According to DFT-HSE06, Sc2Ge2Te5 (P-3m1) (+1.6% biaxial strain in the (10-10) plane, other dimensions held) has a theoretical smallest direct gap of 1.137 eV.
According to DFT-HSE06, Pb4SnS2Te3 (C2/m) (-0.5% biaxial strain in the (001) plane) has a theoretical smallest direct gap of 0.361 eV.
According to DFT-HSE06, CdPbSSe (R3m) (on the lattice of CdHgSSe) has a theoretical smallest direct gap of 2.173 eV.
At the PBEsol+SOC level, rutile-type zirconium dioxide shows a theoretical smallest direct gap of 3.581 eV. In the lab, ZrO2 (monoclinic, P21/c) shows a smallest direct gap of 5.3 eV (electron energy loss spectroscopy).
At the DFT-r2SCAN level, InAlCO (P63mc) shows a theoretical smallest direct gap of 0.714 eV.
At the DFT-r2SCAN level, monoclinic SrBiO3 (+1.5% biaxial strain in the (001) plane) shows a theoretical smallest direct gap of 1.281 eV.
According to PW91, rhombohedral BaTiO3 (R3m) (-1.5% uniaxial strain along [0001]) has a theoretical smallest direct gap of 2.378 eV. Experiment gives unstrained BaTiO3 (P4mm) a smallest direct gap of 3.05 eV (298 K, optical absorption).
According to PBE0@PBE, Al2AsSb (R3m) (+2.4% biaxial strain in the (10-10) plane) has a theoretical smallest direct gap of 1.380 eV.
According to SCAN, ordered Al0.75Ga0.25Sb0.5As0.5 (Cmm2) (+2.4% biaxial strain in the (001) plane) has a theoretical smallest direct gap of 0.615 eV.
According to DFT-PBEsol, ZnSnPAs (I212121) (-1.5% uniaxial strain along [001]) has a theoretical smallest direct gap of 0.332 eV.
At the DFT-PBE level, NaGaP2S7 (C2) shows a theoretical smallest direct gap of 2.022 eV.
According to B3LYP, GaBP2 (P-4m2) (-1% biaxial strain in the (001) plane) has a theoretical smallest direct gap of 2.156 eV.
At the HSE06+D3(BJ) level, Al5P2As2Sb (I-4m2) shows a theoretical smallest direct gap of 1.784 eV.
According to DFT-HSE06, Hf3ZrSe8 (C2/m) (-2% biaxial strain in the (100) plane) has a theoretical smallest direct gap of 0.966 eV.
According to DFT-HSE06, ordered Zr0.25Ti0.75O2 (Cm) (at 20 GPa) has a theoretical smallest direct gap of 4.088 eV.
According to DFT-HSE06, a sheet of Hf2TiS3Se3 has a theoretical smallest direct gap of 1.080 eV.
At the PBE+D3(BJ) level, ordered AlP0.8As0.2 (Imm2) (-3% uniaxial strain along [100], other dimensions held) shows a theoretical smallest direct gap of 1.160 eV.
At the DFT-r2SCAN level, calcium tin oxide (CaSnO3) (R3m) shows a theoretical smallest direct gap of 3.350 eV.
According to DFT-PBEsol, TaSbO5 (P2/m) has a theoretical smallest direct gap of 1.587 eV.
According to DFT-PBE, ordered PbZr0.5Ti0.5O3 (I4mm) has a theoretical smallest direct gap of 2.655 eV.
At the HSEsol level, alpha-TiNBr (Pmmn) (-0.75% biaxial strain in the (001) plane) shows a theoretical smallest direct gap of 1.525 eV.
At the DFT-HSE06 level, ordered Cr2S1.5Se1.5 (R3) (+1.6% uniaxial strain along [0001]) shows a theoretical smallest direct gap of 0.675 eV and a largest spin moment on one atom of 3.109 μB.
According to DFT-PBEsol, ordered Cd0.5Hg0.5ZrS3 (R32) (+1.6% biaxial strain in the (0001) plane, other dimensions held) has a theoretical smallest direct gap of 1.091 eV.
According to DFT-PBE, ordered AlTa0.5Nb0.5N2O (P1) (-2.4% uniaxial strain along [100]) has a theoretical smallest direct gap of 2.991 eV.
According to DFT-PBE, Cd3Se3O10 (P21) has a theoretical smallest direct gap of 3.234 eV. Experiment gives it a band gap of 4.39 eV (298 K, UV-vis diffuse reflectance).
At the LAK level, ordered PbSn2Se1.5Te1.5 (P2/m) (-1.2% biaxial strain in the (001) plane) shows a theoretical smallest direct gap of 0.384 eV.
At the HSE06@PBE level, a sheet of GaTe (-2% biaxial strain in its plane) shows a theoretical smallest direct gap of 2.869 eV.
At the DFT-HSE06 level, a 2D form of MoSSe (+2% biaxial strain in its plane) shows a theoretical smallest direct gap of 1.793 eV.
At the HSE06@PBE level, HfSiC2 (P63mc) (+1.6% biaxial strain in the (0001) plane, other dimensions held) shows a theoretical smallest direct gap of 1.958 eV.
According to GW (G0W0@PBE), wurtzite AlAs (P63mc) has a theoretical smallest direct gap of 2.439 eV. Experiment gives AlAs (F-43m) a smallest direct gap of 3.02 eV (298 K, at zone centre).
According to GW (G0W0@PBE), rutile hafnia has a theoretical smallest direct gap of 5.690 eV. In the lab, HfO2 (monoclinic, P21/c) shows a smallest direct gap of 5.61 eV (powder, 300 K, diffuse reflectance).
According to DFT-PBE, ordered Na0.5Li1.5Se (Cmme) has a theoretical smallest direct gap of 1.736 eV.